## zincblende aluminium arsenide, (110) surface plane, 18.2 Å thick layer
HSE06@PBE results
calculated band gap E_g: 1.62 eV
experimental value: bulk AlAs (F-43m): band gap 2.16 eV (298 K)

## MoSeTe (P6_3mc)
GLLB-SC results
calculated band gap E_g: 1.10 eV

## NiSi, (010) film, about 10 Å thick, with Pt for the outermost Ni
AM05 results
calculated band gap E_g: 0.00 eV

## AlN4ScY2 (P2/m)
PBE results
calculated band gap E_g: 0.31 eV

## AlGaO3 (R3c)
PBE results
calculated band gap E_g: 3.97 eV
experimental value: AlGaO3 (alloy, R-3c): band gap 6.45 eV (film, XPS energy-loss onset)

## Sn2GeSiO8 (P-1)
HSE03 results
calculated band gap E_g: 3.18 eV

## BiCGaS (R3m), 2D sheet, 1-layer
PBE+D3(BJ) results
calculated band gap E_g: 1.66 eV

## zincblende tin monocarbide (F-43m), (110) surface plane, film thickness: 8.9 Å, termination: H
PBE0@PBE results
calculated band gap E_g: 3.17 eV

## BrKO3 (R3m), (11-20) surface plane, 17.8 Å thick layer
HSE06 results
calculated band gap E_g: 5.40 eV

## Bi2Li4NbO12Sb (Imm2)
r2SCANh results
calculated band gap E_g: 1.65 eV

## Ge2S5Sc2 (P-3m1), 2D sheet, 2-layer
HSE06 results
calculated band gap E_g: 1.42 eV

## layered hexagonal AlN (P63/mmc), (11-20) surface, 13.2 Å film
HSE06@PBE results
calculated band gap E_g: 3.21 eV
experimental value: bulk AlN (phase not stated): band gap 6.28 eV (5 K, direct, optical absorption)